Computed values

* yttrium orthoniobate (YNbO₄) [No. 13]: r²SCAN (remark: doubtful: it includes the strain energy of another functional's geometry) formation energy -3.46 eV per atom
* 2H-TaS2 [P63/mmc], sheet, 3 layers: LDA workfunction 6.21 eV [measured: TaS2 (P63/mmc): work function 5.6 eV]
* ordered In₀.₅Al₀.₅P₀.₅As₀.₅ [No. 156], neutral In-on-P antisite (In_P) (next to 4 In), 36 atoms per supercell: r²SCAN (remark: doubtful: the moment doesn't fit the electron count, so bands are partly filled on this k-mesh) net spin magnetization integrated over the cell 0.667 μ_B, largest atomic spin magnetic moment 0.108 μ_B
* luzonite-type Al₀.₂₅Ga₀.₇₅As: MACE-MPA-0 (machine-learned potential) isotropic aggregate VS 2.672 km s⁻¹, Debye temperature from elastic constants 309.4 K
* Hg2SSe [P3m1], (11-20) surface, 8.5 Å film: GGA-PBEsol IP 5.47 eV
* L12 MnNi₃, (111) surface plane, 8.2 Å slab: LDA (remark: doubtful: it includes the strain energy of another functional's geometry) surface energy σ 2.60 J m-2
* vulcanite (CuTe) [Pmmn], sheet, 4 layers: r2SCAN+D4 workfunction 4.55 eV
* MoSSe [No. 156], Br substitutional on Se (Br_Se) (site 3 of 4), x_Br = 8.33%: GGA-PBEsol (remark: doubtful) net spin magnetization integrated over the cell 0.000 μ_B, largest atomic spin magnetic moment 0.000 μ_B
* Sr₃Ge₂As₄ [No. 14], S substitutional on As (S_As) (site 2 of 4), 1 in every 16 substituted: PET-MAD-S 1.6 (machine-learned potential) substitution energy E_sub -1.25 eV
* Ru₅Pt [No. 187], Cu substitutional on Ru (Cu_Ru) (site 3 of 3), +1.5% (0001) epitaxial strain, dopant fraction 1/20: r²SCAN electronic DOS in a window of about ±0.4 eV centered on the Fermi energy 1.024 states/eV per atom
* ordered Mg₀.₅Cd₀.₂₅Zn₀.₂₅S [No. 156], (112̄0) surface plane, 10.1 Å slab: SevenNet-0+D3(BJ) (machine-learned potential) surface energy σ 0.71 J m-2
* Co2FeAl [Fm-3m]: EAM (force field) cell volume per atom 12.2 A^3/atom
* Cd2SeTe [P3m1]: HSE06@PBE calculated widest DOS gap near the Fermi level EF 0.899 eV, calculated energy gap between occupied and unoccupied states 0.899 eV
* Ga2TeSe [P3m1], sheet, 1 layer: PBE+D3(BJ) formation energy -0.35 eV per atom
* NbWTe₄ [No. 8], ultrathin sheet, 2-layer slab: vdW-DF-C09 electronic DOS in a window of about ±0.2 eV centered on the Fermi energy 0.567 states/eV per atom
* WIrO₆ [No. 123], neutral W-on-Ir antisite (W_Ir), 32-site supercell, all Δμ = 0 relative to the elemental phases: LDA (remark: doubtful: it includes the strain energy of another functional's geometry) E_f -6.64 eV
* Ca3MnO4 [C2/m], Sc substituting for Ca (site 1 of 2), under +0.5% of biaxial strain in the (010) plane ({110} on the underlying cubic axes), 16.7% Sc: LDA+U (remark: doubtful: the moment doesn't fit the electron count, so bands are partly filled on this k-mesh) net spin magnetization integrated over the cell 9.147 μ_B, largest atomic spin magnetic moment 4.401 μ_B
* ordered Cd₀.₂₅Hg₀.₅Zn₀.₂₅S [No. 8]: GGA-PBE shortest nearest-neighbor distance 2.357 angstrom
* Ti2AlC MAX phase [P63/mmc], Ge substituting for Al, 12.5% Ge: GGA-PBEsol electronic DOS in a window of about ±0.4 eV centered on the Fermi energy 0.373 states/eV per atom
* FeSi-type ruthenium monosilicide [No. 198], (001) surface plane, 7.0 Å slab: SCAN (remark: doubtful: it includes the strain energy of another functional's geometry) surface energy σ 2.38 J m-2
* ordered InSe₀.₂₅S₀.₇₅ [No. 6], Br substitutional on Se (Br_Se), 1 in every 4 substituted: LDA (remark: doubtful: it includes the strain energy of another functional's geometry) substitution energy E_sub -0.25 eV
* AgCuNiSn [No. 216]: GGA-PBE formation energy 0.02 eV per atom
* gallium(III) antimonide (GaSb) [No. 119], (100) surface plane, 8.2 Å slab: LDA electronic DOS in a window of about ±0.2 eV centered on the Fermi energy 0.436 states/eV per atom
* B₂NP [No. 156], neutral P vacancy (V_P), 36-site supercell, all Δμ = 0 relative to the elemental phases: GGA-PBE (remark: doubtful: it includes the strain energy of another functional's geometry) E_f 2.65 eV